Computed values

[HISS+SOC] InNaK2I4 [P2/m]: computed bandgap = 3.56 eV
[r2SCAN] CuAuHf2 [P4/mmm]: computed bandgap = 0.00 eV
[HSE06] In2Ga2N3As [Pmm2]: computed bandgap = 0.00 eV
[AM05] SnHf3O8 [P-43m]: computed bandgap = 4.00 eV
[vdW-DF-cx] ordered Hg0.75Zn0.25Te [R3m]: computed bandgap = 0.00 eV
[r2SCAN+rVV10] VZrSe2Te2 [P3m1]: computed bandgap = 0.00 eV
[r2SCAN] Al2BaC2 [P-3m1], on the lattice of SrAl2C2: computed bandgap = 0.00 eV
[HSE06] In4P2AsSb [P3m1], -1% biaxial strain in the (0001) plane: computed bandgap = 0.00 eV
[r2SCAN0] Ga2SiSe [I-42d], +1% biaxial strain in the (100) plane: computed bandgap = 2.47 eV
[PBEsol] Ni3Hf [Pm-3m]: computed bandgap = 0.00 eV
[r2SCAN] InAg4Au [P2/m]: computed bandgap = 0.00 eV
[HSE06] Tl2PdF6 [Fm-3m]: computed bandgap = 3.07 eV
[HISS+SOC] Al2CuNiPt [Cm]: computed bandgap = 0.00 eV
[r2SCAN+D3(BJ)] 1T-NbTe2, -1.5% uniaxial strain along [1-100]: computed bandgap = 0.00 eV [measured: unstrained NbTe2 (C2/m): band gap 0 eV (a metal, no gap)]
[r2SCAN] Zn2PBr [I-42d]: computed bandgap = 2.33 eV
[vdW-DF2] beta′-MoO3 [P21/c], +6.75% shear strain between [010] and [001]: computed bandgap = 1.79 eV [measured: unstrained MoO3 (α): band gap 3.0 eV (approximate, reported values vary from 2.7 to 3.2 eV)]
[HSE06] Sc2O [Fddd]: computed bandgap = 0.00 eV
[PBEsol] wolframite-type NbGaO4: computed bandgap = 3.10 eV
[r2SCAN] Sn2CdPb2S5 [R-3m], +1.5% biaxial strain in the (0001) plane: computed bandgap = 0.47 eV
[r2SCAN+SOC] PtBaP [P-6m2]: computed bandgap = 0.00 eV [measured: PtBaP (P213): band gap 0 eV (a metal, no gap)]
[optB88-vdW] ordered Mg0.5Zn0.5S0.5Se0.5 [R3m], -1.5% biaxial strain in the (10-10) plane: computed bandgap = 1.57 eV
[r2SCAN] ZrTaCGe [P-6m2], on the lattice of HfZrCGe: computed bandgap = 0.00 eV
[TM] B2 CoFe [Pm-3m]: computed bandgap = 0.00 eV [measured: CoFe (phase not stated): band gap 0 eV (metallic, no gap)]
[rVV10] S [Cmme], at 1.5 GPa: computed bandgap = 0.54 eV [measured: S (native sulfur, Fddd) at ambient pressure: band gap 2.6 eV (approximate)]
[optB86b-vdW] CuNi2PdSc4 [R-3m], +1% biaxial strain in the (10-10) plane: computed bandgap = 0.00 eV
[HISS+SOC] BaCaAg2AsP [C2/m]: computed bandgap = 0.75 eV
[TM] AuLaBaTe3 [Cmcm]: computed bandgap = 0.88 eV
[HSE06] RbFrSe4 [C2/m] (remark: doubtful: it relaxed to a cell whose proportions differ from the given one's by over 8%): computed bandgap = 0.00 eV
[r2SCAN] Al2C [P63/mmc] (remark: doubtful: the gap is so narrow that the bands may be crossed or inverted): computed bandgap = 0.08 eV
[LDA] PbSn3Mo4O16 [R3]: computed bandgap = 3.38 eV
[HISS] Mg2ZnHg3Se3Te3 [Cm]: computed bandgap = 1.18 eV
[HSE06] PtSe2 [Fd-3m]: computed bandgap = 1.31 eV [measured: PtSe2 (1T, P-3m1): band gap 0.62 eV (film, bilayer, scanning tunneling spectroscopy)]